DFT results

Q: What does DFT-r2SCAN give for the cesium copper technetium oxide CsCuTc2O8 (space group P-3, #147)?
A: The electron mass (in the ab plane) is 2.4 m_e and the electron mass (along c) is 3.4 m_e.

Task: estimate the DFT-r2SCAN result for KCoIrS3 (space group P21/m).
Answer: electron mass (at 4° from [101]) 5.3 m_e, electron mass (along b) 21 m_e and electron mass (at 4° from [10−1]) 45 m_e

Q: What does DFT-r2SCAN give for In12Ga4Rh2O15 (space group Pmn21)?
A: The electron mass (along a) is 0.42 m_e, the electron mass (along b) is 0.59 m_e and the electron mass (along c) is 6.5 m_e.

Q: What does DFT-r2SCAN give for LiLa5Si4ON10 (space group P1)?
A: The electron mass (at 9° from [101]) is 0.82 m_e, the electron mass (at 18° from [11−1]) is 2.2 m_e and the electron mass (at 26° from the normal to the ac plane) is 3.7 m_e.

Task: estimate the r2SCAN+U+rVV10 result for V2Cl3F (space group C2/m).
Answer: electron mass (along b) 3.6 m_e and electron mass (along c) 6.8 m_e

Q: What does r2SCAN+rVV10 give for 3R-TaSe2 (space group R3m, #160)?
A: The electron mass (in the ab plane) is 1.4 m_e and the electron mass (along c) is 12 m_e.

Q: What does r2SCAN+rVV10 give for RbPuBrCl3 (space group C2/m, #12)?
A: The electron mass (at 2° from a) is 6.5 m_e and the electron mass (along b) is 12 m_e.

Q: What does r2SCAN+rVV10 give for epsilon-InSe?
A: The electron mass (in the ab plane) is 0.15 m_e and the electron mass (along c) is 0.095 m_e.
Experiment gives InSe (gamma polytype, rhombohedral, R3m) an electron mass of 0.138 m_e (in the basal plane, cyclotron mass measurement). Experiment gives InSe (layered, R3m) an electron mass of 0.081 m_e (along c, cyclotron resonance).

Task: estimate the r2SCAN+rVV10 result for LuScS2Cl2 (space group Pmm2, #25).
Answer: electron mass (along a) 1.3 m_e, electron mass (along b) 1.5 m_e and electron mass (along c) 2.7 m_e

Task: estimate the DFT-r2SCAN result for Cs3(B12H12)At (space group R-3m, #166).
Answer: electron mass (in the ab plane) 0.37 m_e and electron mass (along c) 0.48 m_e

Task: estimate the DFT-r2SCAN result for Li2AgAlF6 (space group R3).
Answer: electron mass (in the ab plane) 0.67 m_e and electron mass (along c) 0.65 m_e

Q: What does DFT-r2SCAN give for BaAl(BO3)F2 (space group P-62c, #190)?
A: The electron mass (in the ab plane) is 0.47 m_e and the electron mass (along c) is 0.47 m_e.

Task: estimate the DFT-r2SCAN result for EuB4O7 (space group Pmn2_1, #31).
Answer: electron mass (along a) 1.2 m_e, electron mass (along c) 1.4 m_e and electron mass (along b) 2.6 m_e

Task: estimate the r2SCAN+U+rVV10 result for the potassium mercury iron chloride KHg2FeCl8 (space group P-1, #2).
Answer: electron mass (normal to the bc plane) 34 m_e and electron mass (at 6° from the normal to the ab plane) 38 m_e

Q: What does r2SCAN+U give for La2ZnMoO6 (space group P-1)?
A: The electron mass (at 23° from the normal to the ac plane) is 5.8 m_e, the electron mass (at 18° from [1−1−1]) is 15 m_e and the electron mass (at 18° from a) is 35 m_e.

Task: estimate the r2SCAN+rVV10 result for LaCeGeI2 (space group P3m1).
Answer: electron mass (in the ab plane) 0.34 m_e and electron mass (along c) 1.3 m_e